Simulation summary

Crystal	Space group	observed	Method	Volume [A^3/atom]
SnAl2HgO6	R-3	-	DFT-HSE06	12.5
cubic perovskite TaAgO3	-	TaAgO3 (R3c): volume 12.10 Å³/atom (diffraction)	DFT-PBEsol	12.3
Sn4Ni3	P-1	Sn4Ni3 (C2/m): volume 17.86 Å³/atom (diffraction)	DFT-r2SCAN	17.7
Al2NiSr	Cmcm	-	DFT-r2SCAN	20.9
W5Mo7Nb2	Pm	-	DFT-r2SCAN	16.1
Pt10CdSbSi2	I4/mmm	-	PET-OMat-S (machine-learned potential)	16.3
WSrO3	Imma	-	PET-OMat-S (machine-learned potential)	13.7
Zn2Cd3MgTe3Se3	Cm	-	DFT-HSE06	29.6
AlAg2	P4/nmm	-	DFT-r2SCAN	16.8
InGeI3	Cmcm	-	DFT-r2SCAN	36.9
Au2PdHf	Pmmn	-	PET-OMat-S (machine-learned potential)	17.6
HgMnCa4O6	C2/m	-	DFT-HSE06	13.3
RhKS2	C2/m	-	DFT-PBEsol	19.7
Pt4HfS4Se6	Cm	-	rVV10	22.2
ZnNi2Ca2	Immm	-	PET-OMat-S (machine-learned potential)	19.2
SnZnF6	R-3	volume 13.55 Å³/atom (diffraction)	PET-MAD-S 1.6+D3(BJ) (machine-learned potential)	12.8